Computed values

[LDA] B2 RhTi (No. 221): cell volume per atom = 14.2 A^3/atom [experiment: RhTi (P4/mmm): volume 14.95 Å³/atom (diffraction)]
[PET-OMat-S+D3(BJ) (machine-learned potential)] InGa3Te2Se2 (P3m1): cell volume per atom = 28.2 A^3/atom